First-principles data

| Crystal | Space group | Case | Functional | Remark | EA [eV] | measured |
|---|---|---|---|---|---|---|
| orthorhombic silver sulfate | - | (0 0 1) surface plane, 6.1 Å thick layer | DFT-PBE | - | 4.77 | - |
| monoclinic VTaO5 | P2_1/m | (0 1 0) surface plane, 3.7 Å thick layer | r2SCANh | - | 4.63 | - |
| trigonal AlCuCaSb2 | P3m1 | (11-20) surface plane, 8.8 Å thick layer | DFT-PBE | - | 3.29 | - |
| rhombohedral Zn2PBr | R3m | sheet, number of layers: 1 | PBE+D3(BJ) | doubtful | 3.69 | - |
| zincblende cadmium selenide | F-43m | (1 1 0) surface plane, 4.4 Å thick layer | DFT (LDA) | - | 4.19 | CdSe (P63mc): electron affinity 4.95 eV (approximate value) |
| rhombohedral ordered InP0.5As0.5 | R3m | (11-20) surface plane, 4.3 Å thick layer | PBE+D4 | - | 3.48 | - |
| tetragonal LaSi2NbO8 | I-4m2 | (1 0 0) surface plane, 3.4 Å thick layer | optB88-vdW | - | 5.59 | - |
| ε-InSe | P-6m2 | sheet, 3 layers | DFT (LDA) | - | 5.10 | InSe (layered, R3m): electron affinity 4.45 eV (few layers) |
| orthorhombic B3P2N | Cmcm | sheet, number of layers: 1 | rev-vdW-DF2 | - | 3.63 | - |
| monoclinic lanthanum lutetium oxide | P2_1/m | (0 1 0) surface plane, 7.5 Å thick layer | DFT-PBEsol | doubtful: the cells may differ in a second way, such as a distortion that only some of them made, so their differences needn't come from the stated change | 1.44 | - |
| 2H-tungsten ditelluride | - | sheet, 3L | HSE06@PBE | - | 3.42 | - |
| zincblende mercury telluride | - | (1 1 0) surface plane, 6.9 Å thick layer | DFT-HSE06 | - | 3.87 | HgTe (F-43m): electron affinity 5.5 eV |
| alpha-copper indium diselenide | - | (1 1 0) surface plane, 4.1 Å thick layer | DFT-PBE | - | 4.09 | CuInSe2 (I-42d): electron affinity 4.58 eV |
| rocksalt silver chloride | Fm-3m | (0 0 1) surface plane, 16.6 Å thick layer | PBE0@PBE | - | 3.81 | AgCl (Fm-3m): electron affinity 3 eV |
| monoclinic ordered WSe1.5S0.5 | Cm | sheet, 2L | vdW-DF | doubtful | 3.69 | - |
| In2GaAlSb4 | P3m1 | (11-20) surface, 8.9 Å film | DFT (LDA) | - | 3.91 | - |
| hexagonal lanthanum oxide | P-3m1 | (11-20) surface plane, 7.8 Å thick layer | DFT-PBEsol | - | 1.21 | La2O3 (P-3m1): electron affinity 1.9 eV |
| rocksalt cesium fluoride | Fm-3m | (1 1 0) surface plane, 10.5 Å thick layer | DFT (LDA) | - | 1.08 | - |
| wurtzite magnesium telluride | P6_3mc | (11-20) surface plane, 11.5 Å thick layer | r2SCAN+D4 | - | 2.83 | - |
| LuInAsCl | - | neutral In-on-Lu antisite in a sheet, 36-atom cell | DFT-PBEsol | doubtful | 4.75 | - |
| zincblende boron phosphide | - | (1 1 0) surface plane, 9.6 Å thick layer | PBE+D3(BJ) | - | 5.10 | - |
| rhombohedral bismuth sulfide | R-3m | sheet, 3L | DFT (LDA) | - | 5.65 | - |
| trigonal Cd6S3TeSe2 | P31m | (10-10) surface plane, 19.5 Å thick layer | DFT-r2SCAN | - | 4.46 | - |
| trigonal GaAuTe2 | P3m1 | (11-20) surface plane, 6.6 Å thick layer | DFT-PBEsol | - | 4.60 | - |